Computed values

orthorhombic VSrKO4 [Pnma], (100) in-plane biaxial strain of +1.5% by PET-OMAD-S (machine-learned potential) → volume per atom 15.5 Å³/atom; vs measured: unstrained VSrKO4 (Pnma): volume 15.30 Å³/atom (diffraction)
trigonal Pb2Si4C3Ge3 [P3m1] by SevenNet-0 (machine-learned potential) (remark: doubtful: it includes the strain energy of another functional's geometry) → formation energy 0.51 eV atom⁻¹
Re2SSe3, sheet by DFT (r2SCAN) (remark: doubtful) → work function 4.24 eV
hexagonal CdS, (0001) in-plane biaxial strain of -1.2% by DFT (PBEsol) (remark: without LO-TO splitting) → highest optical phonon frequency at Γ 302 cm⁻¹; vs measured: CdS (F-43m): highest zone-centre phonon 246 cm⁻¹ (film, 4.1 nm, 100 K, in situ resonant Raman)
ZrPtSe4, sheet by HSE03 → ionization energy 5.51 eV
tetragonal SnPbS2 [P4/mmm] by DFT (PBEsol) → D_calc 6.549 g/cm3, ⟨d_NN⟩ 2.913 Å; vs measured: SnPbS2 (teallite, Pnma): density 6.501 g/cm³
zinc-blende HgSe, (001) in-plane biaxial strain of +4.5% by vdW-DF-cx (remark: without LO-TO splitting) → highest optical phonon frequency at Γ 122 cm⁻¹; vs measured: unstrained HgSe (F-43m): highest zone-centre phonon 133 cm⁻¹ (90 K, Raman scattering)
ferroelectric NbLiO3 [R3c] by DFT (PBEsol) → unit-cell edge length a 5.132 Å, unit-cell edge length c 13.82 Å, D_calc 4.673 g/cm3, ⟨d_NN⟩ 1.917 Å; vs measured: a = 5.148, c = 13.848 Å (powder XRD), density 4700 kg/m³ (single crystal, trigonal 3m)
zinc-blende GaN by GW (G0W0@LDA) → calculated E_g 3.06 eV; vs measured: band gap 3.3 eV (zincblende, 0 K, direct)
Hf3ZrO8 [Amm2], -1% uniaxial strain along [001] by MACE-MPA-0 (machine-learned potential) → E(ε) − E(0) 0.961 meV/atom, uniaxial stress (+ tensile, − compressive) -2.759 GPa
monoclinic Ge2Sb2S5 [Cm], (001) in-plane biaxial strain of -1% by DFT (r2SCAN) → volume per atom 23.6 Å³/atom
rhombohedral ScLuO3 [R3m], at the lattice parameters of InScO3 by mBJ → electron band mass 0.96 m0